crystal; symmetry; case; expt.; theory; remark; result
Ba3Sc2Cu2O5S2; No. 139; uniaxial strain ∥ [001]: -1.5%; unstrained Ba3Sc2Cu2O5S2 (I4/mmm): band gap = 3.24 eV (powder, diffuse reflectance); GW (G₀W₀@HSE06); -; theoretical band gap Eg 3.3 eV
Cs2Cd2SPo2; C2/m; +3% uniaxial strain along [001]; -; hybrid DFT (HSE06); -; atomic volume 41 Å^3/atom
ZrZn7; No. 225; -; -; GAM; -; electronic DOS in a window of about ±0.2 eV centered on the Fermi energy 0.796 states/eV per atom
V2Al; Cmcm; at 9 GPa; -; DFT (r2SCAN); -; "cell parameter a 4.188 Å; b 9.207 Å; c-axis length 4.099 Å; density 5.416 g/cm^3; average nearest-neighbor distance 2.519 Å; d_min(V–first shell) 2.500 Å"
La2GeCN4F2; C2/m; -; -; DFT (PBEsol); -; "polycrystalline shear wave velocity 2.542 km s⁻¹; Debye temperature derived from elastic moduli 346.2 K"
RbCdCl3; No. 194; -; RbCdCl3 (Pnma): formation enthalpy = -856.3 kJ/mol (by solution calorimetry); hybrid DFT (HSE06); doubtful: it includes the strain energy of another functional's geometry; formation energy -1.6 eV atom⁻¹
B2Al4AsSb5; No. 156; shear strain of +6.75% between the [0001] and [1-100] directions; -; DFT (r2SCAN); -; softest optical mode frequency at q = 0 (negative if unstable) 33.26 cm-1
CoIr3Sb4Te4; No. 146; under biaxial strain of +1.2% in the (0001) plane; -; DFT (PBEsol); -; "elastic strain energy 4.561 meV/atom; avg. in-plane stress (+ = tension) 2.787 GPa"
VGaF6; No. 148; -; -; TM; -; atomic volume 12 Å^3/atom
Ag3Ge; No. 221; -; -; vdW-DF3-opt2; -; formation energy 0.1 eV atom⁻¹
V3B4; Immm; +2% uniaxial strain along [100], other dimensions held; -; SOGGA11; -; "electronic DOS in a window of about ±0.2 eV centered on the Fermi energy 0.479 states/eV per atom; elastic strain energy 5.808 meV/atom; axial stress under uniaxial loading (tensile positive) 10.65 GPa"
BaWO3; Pm-3m; -; -; WC; -; theoretical band gap Eg 0.0 eV